{"compound": "DyCrO3", "space_group": "Pnma", "method": "r2SCAN+U", "remark": "without scattering by spins", "BTE-calculated LTC along the a axis at 300 K using r2SCAN+U [W/(m K)]": 9.97, "lattice contribution to the thermal conductivity along b at 300 K (Peierls–Boltzmann equation, r2SCAN with a Hubbard U correction) [W/(m K)]": 9.31, "phonon thermal conductivity in the c direction at 300 K from the BTE with r2SCAN+U force constants [W/(m K)]": 9.42, "largest eigenvalue of κ_lat (r2SCAN+U, phonon BTE, T = 300 K) [W/(m K)]": 9.97, "average lattice thermal conductivity of the isotopically pure crystal at 300 K (BTE, r2SCAN+U) [W/(m K)]": 9.63}
{"compound": "F7 Sn1 Y1", "space_group": "P2_1", "method": "DD-RSH-CAM with spin-orbit coupling", "offset of the lowest direct gap above the band gap calculated with DD-RSH-CAM [eV]": 0.00}
{"compound": "Li4BaPb8", "space_group": "I4/mmm", "method": "r2SCAN meta-GGA", "density [g cm⁻³]": 8.49, "formation energy ΔEcp relative to the most competing phases [meV/atom]": 25, "cohesion energy [eV atom⁻¹]": 2.70, "N(EF) [per eV per atom]": 0.32}
{"compound": "As1 Ba1 In1", "space_group": "Pnma", "method": "r2SCAN+rVV10", "atomic volume [Å³ per atom]": 32}
{"compound": "PdAu3", "space_group": "I4/mmm", "method": "the Boltzmann equation for a metal (on r2SCAN's electron-phonon coupling, with PBEsol's spin-orbit correction)", "electronic mean free path ℓ at T = 300 K from r²SCAN, with any spin–orbit coupling correction included [nm]": 41.6, "ρph(300 K) [μΩ·cm]": 2.73, "r2SCAN resistivity of a square wire of width 8 nm at 300 K, including any spin-orbit correction [μΩ·cm]": 18.3, "Drude momentum relaxation time of electrons at 300 K in r2SCAN, with any spin-orbit coupling correction included [fs]": 38.4, "resistivity anisotropy ρ_max/ρ_min (r2SCAN, with any spin-orbit correction)": 1.13, "phonon-limited resistivity at 300 K along the most conductive direction (r2SCAN, with any spin-orbit correction) [μΩ·cm]": 2.53}
{"compound": "magnesium germanium diarsenide", "space_group": "I-42d", "method": "Slack's formula on r2SCAN's elastic constants", "Slack-model lattice thermal conductivity κL at 300 K [W/(m K)]": 4.4}
{"compound": "PbHf(BO3)2", "space_group": "R-3", "method": "r2SCAN meta-GGA", "density [g cm⁻³]": 6.80, "formation energy ΔEcp relative to the most competing phases [meV/atom]": -4, "cohesion energy [eV atom⁻¹]": 6.59}
{"compound": "NaInTe2", "space_group": "I4/mcm", "method": "r2SCAN meta-GGA", "formation enthalpy [eV atom⁻¹]": -0.7}
{"compound": "CuAu-I ordered InGaAs2", "space_group": "P-4m2", "method": "AMSET without the carriers' screening of phonons (r2SCAN's bands fitted to HSE06's, with spin-orbit coupling)", "thermoelectric power from AMSET for 10¹⁹ electrons/cm³ at 900 K [uV/K]": -111, "inverse electron lifetime due to polar phonons in the impurity-free crystal at 900 K [per ps]": 19.8, "relative contribution of polar optical phonons to electron scattering in the pure crystal at 900 K [%]": 90, "electron conductivity σn at 900 K (10¹⁹ electrons/cm³, AMSET) [S/cm]": 913}
{"compound": "magnesium monoxide", "method": "r2SCAN+U+rVV10", "bulk modulus [GPa]": 170, "lab value": "bulk modulus = 161.6 GPa (rocksalt, single crystal, ultrasonic resonance)"}
{"compound": "LaCo3Ga2", "space_group": "P6/mmm", "system": "(0001) surface", "method": "r2SCAN meta-GGA", "surface energy σ [J m⁻²]": 1.6}
{"compound": "Ca1 Ga1", "space_group": "Cmcm", "method": "r2SCAN meta-GGA", "relative spread of the superconducting gap over the Fermi surface (r2SCAN, with any SOC correction) [%]": 165, "r2SCAN London penetration depth λL in the clean limit, including any SOC correction [nm]": 60, "clean-limit coherence length (r2SCAN, with any SOC correction) [nm]": 521, "λ × mean-squared phonon energy from r2SCAN (SOC correction included, if any) [meV²]": 89, "logarithmic average phonon frequency ω_log in r2SCAN, including any spin-orbit correction [meV]": 7.1}